{"compound": "BaPdBi2", "space_group": "Cmcm", "method": "r²SCAN+rVV10", "C_abs/V of a small sphere in water (400–700 nm) [μm²/μm³]": 21, "C_abs/V of a small sphere in water (700–1350 nm) [μm²/μm³]": 7.5}
{"compound": "ReSbO2F8", "space_group": "P21/c, #14", "method": "r²SCAN+rVV10", "heat of formation [eV per atom]": -2.32}
{"compound": "RaNi2(AsO4)2", "space_group": "R-3, #148", "method": "r²SCAN+U", "effective mass of electrons in the (001) plane [m_0]": 0.39, "effective mass of electrons along the crystallographic c axis [m_0]": 0.47}
{"compound": "cubic SrTiO3", "space_group": "Pm-3m", "method": "r²SCAN", "average Bader volume of Sr [Å³]": 15.5, "average Bader volume of Ti [Å³]": 6.6, "average Bader volume of O [Å³]": 12.5}
{"compound": "K2Np2S5", "space_group": "Cmce, #64", "method": "r²SCAN", "spontaneous magnetization [T]": 0.31, "spin polarization of the density of states at the Fermi level [%]": 100}
{"compound": "Cs2TeO2F4", "space_group": "C2/m, #12", "method": "r²SCAN", "average Bader volume of Cs [Å³]": 34.0, "average Bader volume of Te [Å³]": 8.6, "average Bader volume of O [Å³]": 17.6, "average Bader volume of F [Å³]": 15.6}
{"compound": "orthorhombic AgTaO3", "space_group": "Cmcm, #63", "method": "r²SCAN", "Ta–O nearest-neighbor distance [angstrom]": 1.99, "Ag–O nearest-neighbor distance [angstrom]": 2.44}
{"compound": "LiAm(CO3)2", "space_group": "C2/c, #15", "method": "r²SCAN", "me* [m_0]": 19.00}
{"compound": "Be2Si2AsP3", "space_group": "C2, #5", "method": "HSE06", "calculated Eg^dir [eV]": 1.79, "calculated energy gap including spin-orbit interaction [eV]": 1.64}
{"compound": "Pr2GeBrCl", "space_group": "P3m1", "method": "r²SCAN+rVV10", "density of states effective mass for electrons [m_0]": 0.96, "effective density of states in the conduction band at 300 K [cm⁻³]": 2.4e+19, "gap to the next-higher conduction band [eV]": 2.37, "mh* [m_0]": 1.1, "density of states effective mass of holes [m_0]": 2.4, "valence band effective density of states Nv at 300 K [cm⁻³]": 9.5e+19}
{"compound": "C18H30N12NiO8S6", "space_group": "P-1, #2", "method": "r²SCAN+rVV10", "number of 2p electrons per nitrogen atom in filled states": 3.7, "band center ε_2p − E_VBM of occupied N states [eV]": -6.45, "number of 1s electrons per hydrogen atom in filled states": 0.5, "band center ε_1s − E_VBM of occupied H states [eV]": -7.53, "number of 3p electrons per sulfur atom in filled states": 3.4, "band center ε_3p − E_VBM of occupied S states [eV]": -2.93}
{"compound": "vacancy-ordered double perovskite Cs2TeI6", "method": "r²SCAN+rVV10", "pressure coefficient of the band gap dE_g/dP [meV/GPa]": -155, "calculated dE_g/d ln V [eV]": 2.17, "calculated slope of the minimum direct gap vs. ln(V/V0) [eV]": 1.33, "bulk modulus [GPa]": 14.0}
{"compound": "Ti2W", "space_group": "I4/mmm", "method": "r²SCAN", "spontaneous magnetization [T]": 0.25, "spin polarization of the density of states at the Fermi level [%]": 20}
{"compound": "C11H11F3N2O3S", "space_group": "P-1", "method": "r²SCAN+rVV10", "convex hull distance ΔE_hull [meV/atom]": 301, "cohesive energy of the solid [eV per atom]": 4.77, "mass density [g/cm^3]": 1.64}
{"compound": "BaNi2F6", "space_group": "P-31m", "method": "HSE06", "calculated Eg^dir [eV]": 6.22}
{"compound": "TcO3F", "space_group": "P21/c, #14", "method": "r²SCAN+rVV10", "shear modulus [GPa]": 17.6, "Young's modulus [GPa]": 43.2, "Poisson coefficient": 0.22, "mass density [g/cm^3]": 4.21, "bulk modulus [GPa]": 24.3, "AU": 1.1}
{"compound": "LaWMoSi2C", "space_group": "Pmmm, #47", "method": "r²SCAN", "absorptive part of the interband relative permittivity at 0.5 eV": 33, "absorptive part of the interband relative permittivity at 0.75 eV": 27, "absorptive part of the interband relative permittivity at 1 eV": 25, "absorptive part of the interband relative permittivity at 1.25 eV": 23, "absorptive part of the interband relative permittivity at 1.5 eV": 22, "absorptive part of the interband relative permittivity at 2 eV": 23}
{"compound": "Fe3Pt", "space_group": "I4/mmm, #139", "method": "r²SCAN", "position of the reflectivity dip [nm]": 390, "dip reflectance [%]": 52}
{"compound": "KEu2TaO6", "space_group": "C2/m, #12", "method": "r²SCAN", "mean net atomic charge of K from Bader analysis [e]": 0.83, "mean net atomic charge of Eu from Bader analysis [e]": 2.10, "mean net atomic charge of Ta from Bader analysis [e]": 2.84, "mean net atomic charge of O from Bader analysis [e]": -1.31}
{"compound": "orthorhombic BaGe2", "method": "r²SCAN", "elastic constant C11 [GPa]": 42.0, "elastic constant C12 [GPa]": 21.6, "elastic constant C13 [GPa]": 22.0, "elastic constant C22 [GPa]": 63.3, "elastic constant C23 [GPa]": 19.8, "elastic constant C33 [GPa]": 58.8}
{"compound": "LaMnSbO", "space_group": "P4/nmm, #129", "observed": "ordered moment = 3.45 μB (for Mn, at about 2 K, by neutron diffraction, on a powder)", "method": "r²SCAN", "largest local spin moment inside an integration sphere [μ_B]": 4.07}
{"compound": "benitoite-type TlGe3TaO9", "method": "r²SCAN", "me* [m_0]": 1.20}
{"compound": "V3Cr2Fe", "space_group": "P4/mmm", "method": "r²SCAN", "mean imaginary dielectric constant ε₂ due to interband transitions at wavelengths of 800 to 2500 nm": 33}
{"compound": "TaPtCu", "space_group": "P-6m2", "method": "r²SCAN", "D(EF) [per eV per atom]": 0.55}